First-principles data

Compound; Symmetry; Case; Functional; Atomic volume [Å³ per atom]; measured
TiRuIrAl; P4mm; +1.5% uniaxial strain along [001]; DFT (PBEsol); 13.9; -
HfN4SnZn2; Pc; under uniaxial strain of +1.5% in the [010] direction; DFT (PBE); 13.9; -
ordered In0.5Ga0.5P0.5As0.5; P3m1; 1 GPa; DFT (PBEsol); 23.7; -
wurtzite GaN; P6_3mc; -; PET-MAD-S 1.6+D3(BJ) (machine-learned potential); 11.3; volume = 11.52 Å³/atom (diffraction)